DFT results

HSE06+D3(BJ) predicts that GeSiC2 [P-6m2] (uniaxial [11-20] strain of -1%) has a volume of 13.9 Å³ per atom.

HSE06 hybrid DFT predicts that Ba2As [I4/mmm] has a volume of 38.4 Å³ per atom. Measurements on it find a volume of 38.07 Å³/atom (diffraction).

r2SCAN meta-GGA predicts that zircon-type ScVO4 [I41/amd] has a volume of 11.7 Å³ per atom. Experiment gives ScVO4 (I41/amd) a volume of 11.79 Å³/atom (296 K, diffraction).

r²SCAN+D3(BJ)-ATM predicts that ScAgSe2 [P-421m] has a volume of 21.6 Å³ per atom.